[diffusion Monte Carlo on cohesion (with LDA's fixed nodes)] (ClOF2)(PF6) [Pna2_1, #33]: DMC cohesive energy = 2.99 eV atom⁻¹
[HSE06 hybrid DFT] YAsS4 [P-1, #2]: calculated direct gap E_g^dir = 2.44 eV, calculated energy gap including spin-orbit interaction = 2.38 eV
[r2SCAN+rVV10] CaAs3 [P-1, #2]: net magnetic moment μ = 0.00 μB per atom
[r2SCAN meta-GGA] perovskite MnTiO3: mean atomic volume = 10.2 Å3/atom [experimental value: MnTiO3 (R-3): volume = 10.89 Å³/atom (diffraction)]
[the Bethe-Salpeter equation (on r2SCAN's bands)] YAlO3 [Pnma]: Bethe-Salpeter binding energy E_b of the first singlet exciton = 0.698 eV, energy separation from S_1 to the first bright excitonic state = 75 meV, offset above S_1 of the lowest singlet exciton that is not optically dark = 75 meV, total oscillator strength f_tot of the first bright exciton = 0.39 per nm³, oscillator strength f of the lowest-energy bright exciton, maximized over light polarization = 1.2 per nm³, exciton singlet–triplet splitting = 75.1 meV
[r2SCAN+U] RbVF3 [Pm-3m]: net magnetic moment μ = 0.00 μB per atom
[r2SCAN meta-GGA] Y4Zr3O12 [P1], no spin: density = 5.48 g/cm^3, atomization energy per atom = 7.40 eV atom⁻¹
[r2SCAN meta-GGA] Co8Ge [I4/mmm]: compression modulus = 191 GPa
[r2SCAN meta-GGA] RbSrCl3 [R-3, #148], (0001) facet: ionization potential (IP) = 6.70 eV
[HSE06 hybrid DFT] anti-Ruddlesden-Popper Ba4Sb2O: calculated VBM–CBM gap = 1.16 eV
[r2SCAN meta-GGA] Re3Fe [Pm-3m]: formation energy per atom = 0.11 eV atom⁻¹
[r2SCAN meta-GGA] TaVMo [Imma], (031) surface: surface energy γ = 3.35 J m-2
[r2SCAN meta-GGA] TiNb2C3 [P-3m1, #164]: G = 211 GPa, modulus of elasticity in tension = 512 GPa
[r2SCAN meta-GGA] NbRh [P4/mmm]: mean atomic volume = 15.6 Å3/atom [experimental value: volume = 15.38 Å³/atom (diffraction)]
[HSE06 hybrid DFT] Ba8V7O22 [R-3m]: calculated VBM–CBM gap = 0.35 eV
[HSE06 hybrid DFT] α-KAlH4: calculated VBM–CBM gap = 6.22 eV
[r2SCAN meta-GGA] Ca2Rh5B4 [Fmmm, #69], (133) facet: surface energy γ = 1.86 J m-2
[optB88-vdW] NdOsI [P-3m1]: mean atomic volume = 31.0 Å3/atom
[r2SCAN meta-GGA] Ba6N3Br2F [C2/m, #12]: mean atomic volume = 27.7 Å3/atom
[r2SCAN meta-GGA] LiFeAlH6 [P6_3, #173]: calculated V(dE_g/dV) = 0.08 eV, bandgap shift per unit pressure = -2.1 meV per GPa, calculated change in the minimum direct gap per unit volumetric strain = 0.08 eV
[r2SCAN meta-GGA] Nb6Co16Ge7 [Fm-3m, #225]: G = 111 GPa, modulus of elasticity in tension = 283 GPa
[r2SCAN+rVV10] Sr3AlAs3 [Cmce]: density = 4.29 g/cm^3, formation energy with respect to competing phases = -41 meV/atom, atomization energy per atom = 3.96 eV atom⁻¹ [experimental value: Sr3AlAs3 (orthorhombic): density = 4.29 g/cm³ (200 K, from X-ray cell)]
[r2SCAN meta-GGA] Ti4PdZn [P4/mmm], (102) surface: surface energy γ = 2.08 J m-2
[r2SCAN+rVV10] HCl [Cmc2_1, #36]: G = 6 GPa, modulus of elasticity in tension = 13 GPa
[r2SCAN meta-GGA] TaMnP [Pnma, #62]: net magnetic moment μ = 0.00 μB per atom
[r2SCAN meta-GGA] Rb2CoF4 [I4/mmm, #139]: net magnetic moment μ = 0.00 μB per atom
[r2SCAN meta-GGA] Ti5ON4 [Immm, #71], (011) facet: surface energy γ = 1.59 J m-2
[r2SCAN+rVV10] chalcopyrite ZnSiP2 [I-42d, #122], (110) facet: ionization potential (IP) = 5.80 eV
[r2SCAN meta-GGA] KZnAs [P63/mmc]: formation energy per atom = -0.61 eV atom⁻¹
[r2SCAN-L] Rb2K(CO3)F [C2], element: F: d⟨σ_iso(¹⁹F)⟩/d(ΔV/V) = 3.60 ppm per %, largest ¹⁹F CSA span (Ω) = 22 ppm
[r2SCAN meta-GGA] MgAu7Al2 [I4/mmm, #139], (105) facet: surface energy γ = 0.96 J m-2
[r2SCAN meta-GGA] Cr3Rh3S8 [P-1, #2]: mean atomic volume = 16.4 Å3/atom